Computed values

compound  symmetry  system  theory  result  experiment
monoclinic RuPS  P2_1/c, monoclinic  -  PBE  shear modulus μ 118.6 GPa; elastic modulus 290 GPa  -
SrBiO2Cl  Cmmm  pH: 7  a Pourbaix diagram (r2SCAN+rVV10, with tabulated energies of ions and oxides)  thermodynamic driving force for aqueous decomposition at pH 7 and a potential of 0.7 V 0.26 eV per atom; proportion of atoms other than O and H forming aqueous or gaseous species at 0.7 V and pH 7 56 %; PBR based on oxygen-containing solid products (pH 7, 0.7 V) 0.5  -
RbAuI2  C2/c  -  r2SCAN+rVV10  formation energy from the elements -0.8 eV per atom  -
CaBi3O4Cl3  I4mm  -  r2SCAN+rVV10  net spin moment 0.0 μB/atom  -
CuAlSiTe4  I-4  -  r2SCAN+rVV10  V/N 28 Å³/atom  -
orthorhombic Ca3GaAs3  Pnma, orthorhombic  -  r2SCAN+rVV10  net spin moment 0.0 μB/atom  -
tetragonal SrCaFe2O4  I-42m, tetragonal  -  r2SCAN+U+rVV10  V/N 13 Å³/atom  -
dolomite-type SrMg(CO3)2  -  -  an optimally tuned hybrid (PBE-based)  tuned SR EXX fraction 36.6 %; spatial spread of the Wannier orbital on which the hybrid functional is tuned 1.57 Å²  -
rhombohedral CsBrF6 (cesium hexafluorobromate)  R-3m, rhombohedral  -  PBE  crystallographic density Dx 3.32 g/cc; energy relative to competing phases -157 meV/atom; E_coh 2.67 eV per atom  -
orthorhombic Cs2CaCl4  Pbam, orthorhombic  -  DD-r2SCANH with spin-orbit coupling  smallest vertical gap relative to the band gap Eg, both from DD-r2SCANH 0.00 eV  -
rhombohedral Li2RuOsO6  R3, rhombohedral  -  r2SCAN  maximum local magnetic moment 1.15 μ_B; magnetization 0.00 T; Fermi-level spin polarization magnitude 91 %  -
tetragonal Mg2CoH5 (magnesium cobalt hydride)  P4/nmm, tetragonal  -  r2SCAN  crystallographic density Dx 2.93 g/cc; energy relative to competing phases -59 meV/atom; E_coh 2.78 eV per atom  density = 2.882 g/cm³